Simulation summary

We ran SevenNet-l3i5 (machine-learned potential) on the hafnium titanium molybdenum silicide Hf$_2$TiMoSi$_4$ (Pm) and found that its bulk modulus is 176 GPa.
When Al$_4$Sb$_3$P (P-43m) (chemically ordered, P-42m) is calculated with SCAN, the energy relative to the P-43m order is 0.000 meV/atom.
When the chromium iridium carbide Cr$_2$IrC$_2$ (Immm) is calculated with PBE, the largest spin moment on one atom is 0.740 μB.
We ran PBE on the lithium niobium oxide LiNbO$_3$ (C2/m) (under uniaxial strain of -0.8% in the [100] direction) and found that its calculated band gap is 3.6 eV. Experimentally, unstrained LiNbO3 (R3c) has an optical gap of 3.81 eV (optical absorption).
When the manganese zinc oxide MnZn$_7$O$_8$ (P3m1) is calculated with PBE+U, the largest spin moment on one atom is 4.570 μB.
We ran PBEsol on the cadmium zinc sulfide Cd$_7$ZnS$_8$ (P3m1) and found that its lattice constant a is 4.070 Å, its lattice constant c is 26.68 Å, its density is 4.809 g/cm³, its mean distance to the nearest neighbour is 2.480 Å, its shortest distance from S to its first shell of neighbours is 2.324 Å and its longest distance from S to its first shell of neighbours is 2.524 Å.
We ran optB88-vdW on TiSiO$_4$ (C2) and found that its calculated smallest direct gap is 3.498 eV.
We ran HSE06@PBE on SbSI (P21/m) and found that its calculated smallest direct gap is 2.103 eV. As measured, SbSI (phase not stated) has a smallest direct gap of 2.03 eV (thermoabsorption).